Computed values

When CsNbO3 (space group #160) is calculated with r2SCAN meta-GGA, the calculated min. direct gap is 4.040 eV.

When Sb2SnTe4 (space group #166) (under uniaxial strain of -0.5% in the [1-100] direction) is calculated with TASK, the calculated min. direct gap is 0.599 eV.

We ran HSE06 hybrid DFT on C2N4Si (space group #224) (at a pressure of 2 GPa) and found that its calculated min. direct gap is 5.571 eV.

When HfZrO4 (space group Pc) is calculated with PBEsol+SOC, the calculated min. direct gap is 3.785 eV.

We ran DFT-LDA on alpha-Bi2O5Se (ε_biax = +1.5% in the (001) plane) and found that its calculated min. direct gap is 2.922 eV.

When Se2W (space group #186) is calculated with HSE06+D3(BJ), the calculated min. direct gap is 1.986 eV. In the lab, Se2W (P63/mmc) shows a smallest direct gap of 1.62 eV (300 K, piezoreflectance).

We ran HSE06 hybrid DFT on CdMgSe4Zn2 (space group #111) and found that its calculated min. direct gap is 2.373 eV.

When Ba2O2Te (space group #12) is calculated with HISS, the calculated min. direct gap is 2.611 eV, the hole effective mass (harmonic mean over directions) is 0.605 m_0, the VRH shear modulus G is 18.24 GPa, the Young's modulus (Voigt–Reuss–Hill average) is 48.30 GPa, the Voigt-Reuss-Hill Poisson ratio ν_VRH is 0.324 and the isotropic aggregate VP is 3.547 km s⁻¹.

We ran GW (G0W0@LDA) on O8PbZr3 (space group #215) and found that its calculated min. direct gap is 3.692 eV.

We ran mTASK on AlTe (space group #166) (ε_biax = +1.5% in the (0001) plane) and found that its calculated min. direct gap is 3.048 eV.

We ran HSE06 hybrid DFT on Na2O6TeTi (space group #146) ((0001) in-plane biaxial strain of -2.4%, no out-of-plane cell relaxation) and found that its calculated min. direct gap is 4.809 eV, its strain energy is 15.07 meV atom⁻¹ and its mean biaxial stress (tension positive) is -8.426 GPa.

When MgSe3Zn2 (space group #36) is calculated with optB88-vdW, the calculated min. direct gap is 1.724 eV.

We ran HSE06 hybrid DFT on orthorhombic LaYO3 (space group Pnma) (-2.4% biaxial strain in the (001) plane) and found that its calculated min. direct gap is 6.265 eV.

When CdPb2Se2Te (space group #156) is calculated with HSE06 hybrid DFT, the calculated min. direct gap is 0.996 eV.

When MgCd2Se3 (space group P3m1) is calculated with MN12-SX, the calculated min. direct gap is 1.865 eV.

We ran r2SCAN meta-GGA on BaZn2MgSi2O8 (space group P-3) and found that its calculated min. direct gap is 4.506 eV.

When MgNOY (space group #123) is calculated with r2SCAN meta-GGA, the calculated min. direct gap is 1.552 eV.

We ran evGW0@r2SCAN on Al4C2SSe (space group #82) (shear strain of +1.8% between the [100] and [001] directions) and found that its calculated min. direct gap is 2.546 eV.

When MgO2Zn (space group #129) is calculated with r2SCAN meta-GGA, the calculated min. direct gap is 3.756 eV. In the lab, MgO2Zn (alloy, P63mc) shows a band gap of 4.5 eV (film).

We ran DD-r2SCANH on Cl6GeSbTl (space group #149) and found that its calculated min. direct gap is 4.192 eV.

When MoO4Sr (space group #15) (using the HgMoO4 cell parameters) is calculated with DD-PBE0, the calculated min. direct gap is 5.451 eV.

When B3InN4 (space group #8) is calculated with HISS, the calculated min. direct gap is 2.949 eV.

When In2Sb2S3Se3 (space group R3m) (+2% biaxial strain in the (0001) plane) is calculated with optB88-vdW, the calculated min. direct gap is 1.078 eV.

When GaIn3Se2Te2 (space group #160) (shear strain of +0.75% between the [1-100] and [11-20] directions) is calculated with HSE06+D3(BJ), the calculated min. direct gap is 0.524 eV, the strain energy is 0.130 meV atom⁻¹ and the shear stress is 0.186 GPa.